Simulation summary

[DFT (r2SCAN)] GdMgCu4 (space group F-43m): magnetic moment per atom = 0.00 μB per atom
[DFT-PBE] ordered LiHgOBr0.5Cl0.5 (space group Pmma, #51): magnetic moment per atom = 0.00 μB per atom
[DFT (r2SCAN)] HfNi (space group Fd-3m, #227): E_form = -0.09 eV/atom; vs lab value: HfNi (Cmcm): formation enthalpy -96.6 kJ/mol (298 K, direct synthesis calorimetry)
[r2SCAN+U+rVV10] CsCrCl3 (space group Cmcm, #63): crystal density = 3.54 g/cm³, energy relative to competing phases = 13 meV/atom
[DFT (r2SCAN)] Al3BC (space group P6_3/mmc, #194): crystal density = 2.80 g/cm³, energy relative to competing phases = 159 meV/atom, E_coh per atom = 4.95 eV/atom, N(E_F) = 0.11 per eV per atom
[r2SCAN+rVV10] Au2IBr (space group I41md): E_form = -0.03 eV/atom
[DFT-PBE] HfCrSi (space group Pnma): modulus of rigidity = 96 GPa, Young's modulus = 243 GPa
[DFT-PBE] CsAuO (space group I4/mmm, #139): crystal density = 6.75 g/cm³, energy relative to competing phases = -74 meV/atom, E_coh per atom = 3.15 eV/atom; vs lab value: CsAuO (tetragonal, KAgO type, I-4): density 7.21 g/cm³ (X-ray)
[r2SCAN+rVV10] ordered YI0.5Cl2.5 (space group Amm2, #38): magnetic moment per atom = 0.00 μB per atom
[DFT (r2SCAN)] PdF2 (space group P2_1/c, #14): largest atom-resolved magnetic moment = 1.35 Bohr magnetons, saturation magnetisation μ_0M_s = 0.00 T, E(lowest non-FM order) − E(FM) = -100 meV per magnetic atom
[r2SCAN+rVV10] Rb2Ce2ZnTe5 (space group Cmcm, #63): mean atomic volume = 38.2 A^3/atom
[DFT-PBE] NaBaNbO4 (space group I-4, #82): E_form = -2.58 eV/atom